{"formula": "Zr₇MnCo₁₂ZnInSn₆", "sg": "R3m", "xc": "r²SCAN", "density [g/cm3]": 8.26, "energy relative to competing phases [meV per atom]": 85, "cohesive energy of the solid [eV per atom]": 4.71, "DOS(E_F) [per eV per atom]": 0.32}
{"formula": "YbOs₃PtSb₁₂", "sg": "R3̄", "xc": "r²SCAN", "volume per atom [Å^3/atom]": 24.2}
{"formula": "HfSi₂O₃N₂", "sg": "Cm", "xc": "HSE", "theoretical energy band gap [eV]": 5.47}
{"formula": "MgNb2O4", "sg": "P63/mmc", "xc": "r²SCAN", "E_form [eV per atom]": -2.65}
{"formula": "Hf₂B₂C", "sg": "R3̄m", "xc": "r²SCAN", "E_form [eV per atom]": -1.04}
{"formula": "Zr₃Al", "sg": "Pm3̄n", "xc": "a learned potential, on a structure that the potential relaxed and DFT didn't", "volume of the MLFF-optimized structure without DFT optimization [Å^3/atom]": 20.95, "formation energy from a machine-learning potential on its own relaxed structure without DFT relaxation [eV per atom]": -0.238, "ΔE_MLIP vs. competing phases (MLIP-relaxed, not DFT-relaxed) [meV per atom]": 58, "experiment": "Zr3Al (Pm-3m): volume 21.18 Å³/atom (diffraction)"}
{"formula": "MgZn2O3", "sg": "Immm", "xc": "r²SCAN", "K_0 [GPa]": 183}
{"formula": "Fe3GaTe2", "sg": "P63/mmc", "xc": "r²SCAN", "elastic shear modulus [GPa]": 17, "Young's modulus [GPa]": 44}
{"formula": "Ca₂LaTaO₆", "sg": "P2₁", "xc": "r²SCAN", "net magnetic moment μ [Bohr magnetons per atom]": 0.00}
{"formula": "Ni₂O₃ (nickel sesquioxide)", "sg": "R3̄c", "xc": "r2SCAN+U", "volume per atom [Å^3/atom]": 9.1}
{"formula": "SrHg₃Ti₄O₁₂", "sg": "P6₃/mcm", "xc": "r2SCAN with the gap of HSE06, with independent particles", "film extinction coefficient at 532 nm": 0.00, "refractive index n of the film at 532 nm": 2.51}
{"formula": "Ba₂TaNbO₆", "sg": "Fm3̄m", "xc": "r2SCAN, from the optical spectrum", "Drude plasma energy ħω_p [eV]": 2.99}
{"formula": "K₃NiH₄Cl", "sg": "P4/nmm", "case": "temperature: 300", "xc": "Boltzmann equation in PET-MAD, on a structure that the potential relaxed and DFT didn't", "relative coherence contribution to the lattice thermal conductivity at 300 K (BTE, machine-learned potential) [%]": 18.00, "relative contribution of four-phonon processes to the scattering of heat-carrying modes at 300 K, from the Boltzmann transport equation with a machine-learned potential [%]": 17.0, "Λ at κ_cum/κ_L = 0.5 (MLP-based phonon BTE, 300 K) [nm]": 6.3, "lattice thermal conductivity κ_a at 300 K (Boltzmann transport, ML potential) [W/mK]": 1.48, "lattice contribution to the thermal conductivity along b at 300 K (Boltzmann transport, ML interatomic potential) [W/mK]": 1.48, "κ_L along c at 300 K (MLIP-BTE) [W/mK]": 1.13}
{"formula": "Pt₂P₂S₃", "sg": "C2/c", "xc": "r²SCAN", "net magnetic moment μ [Bohr magnetons per atom]": 0.00}
{"formula": "Tl₂MgNiAl₁₀F₃₆", "sg": "P3m1", "xc": "HSE", "theoretical energy band gap [eV]": 6.70}
{"formula": "KCuZnAs", "sg": "R3m", "xc": "r2SCAN+rVV10", "elastic shear modulus [GPa]": 17, "Young's modulus [GPa]": 44}
{"formula": "InGeS", "sg": "P3̄m1", "case": "carriers: holes", "xc": "PBEsol, with HSE06's band energies", "full-matrix-element hole mobility along the axis where it is largest [cm2/V·s]": 380, "ab-plane hole mobility μ_h for tetragonal, trigonal or hexagonal symmetry [cm2/V·s]": 380, "hole mobility weighted by the density-of-states effective mass to the power 3/2 [cm2/V·s]": 130, "hole transport lifetime τ_tr [fs]": 38, "absolute value of the Seebeck coefficient S at p = 10¹⁸ cm⁻³ (p-type, same model) [μV/K]": 350, "m*_DOS,h (HSE06 bands) [mₑ]": 0.62}
{"formula": "ScGa₂(011)", "sg": "Cmcm", "xc": "r2SCAN+rVV10", "work function Φ [eV]": 4.16}
{"formula": "InSnTaO₆", "sg": "P312", "xc": "DD-r2SCANH with spin-orbit coupling", "theoretical energy band gap [eV]": 5.53}
{"formula": "NiMn5O12", "sg": "Cmmm", "xc": "r2SCAN+U", "net magnetic moment μ [Bohr magnetons per atom]": 0.00}
{"formula": "ZnAl2SiN4", "sg": "I-42m", "case": "temperature: 300, grain: 20", "xc": "r²SCAN", "κ_L along c at 300 K (r2SCAN-BTE) [W/mK]": 72.41}
{"formula": "Te₂SeO₇", "sg": "Pmn2₁", "xc": "r2SCAN+D4", "elastic shear modulus [GPa]": 20, "Young's modulus [GPa]": 49}
{"formula": "Ca3Fe5GaAs6", "sg": "P1", "xc": "r²SCAN", "K_0 [GPa]": 61}
{"formula": "Zn₂AsI(110)", "sg": "Pna2₁", "xc": "r²SCAN", "IP [eV]": 5.61}
{"formula": "Se₆S₂", "sg": "Fddd", "xc": "r²SCAN", "volume per atom [Å^3/atom]": 32.2}
{"formula": "ordered WTe₀.₅S₁.₅", "sg": "Cm", "xc": "r2SCAN+rVV10", "volume per atom [Å^3/atom]": 20.1}
{"formula": "Nd₂WO₆ (neodymium oxytungstate)", "sg": "P2₁2₁2₁", "case": "gap: HSE06, wavelength: 193, period: 100, width: 30, height: 150", "xc": "Meep, on r2SCAN with the gap of HSE06", "wire-grid polarizer extinction ratio at 193 nm [dB]": 41.0, "WGP transmission T (λ = 193 nm) [%]": 26}
{"formula": "ordered Ga₀.₂₅Al₀.₇₅Sb", "sg": "I4̄2m", "xc": "r2SCAN+rVV10", "volume per atom [Å^3/atom]": 29.0}
{"formula": "CuTaO3", "sg": "C2/m", "xc": "r2SCAN+U", "theoretical min. direct gap [eV]": 2.35, "experiment": "CuTaO3 (R-3c): band gap 2.23 eV (powder, diffuse reflectance)"}
{"formula": "Ge₂Te₃", "sg": "R3̄", "xc": "r2SCAN+rVV10", "E_form [eV per atom]": -0.03}
{"formula": "CaIn₄Sn₄(301)", "sg": "I4/mmm", "xc": "r²SCAN", "specific surface energy [J m-2]": 0.37}
{"formula": "Mg₃WON₃", "sg": "Pm3̄m", "xc": "r²SCAN", "lowest principal plasma energy [eV]": 5.07, "principal plasma energy ratio ħω_p,mid/ħω_p,max": 1, "solar absorptance of a flat surface [%]": 45, "luminous transmittance in daylight (10 nm film) [%]": 88, "plasmonic quality factor −ε_1/ε_2 at 633 nm": 0.00, "reflectivity at 633 nm [%]": 1}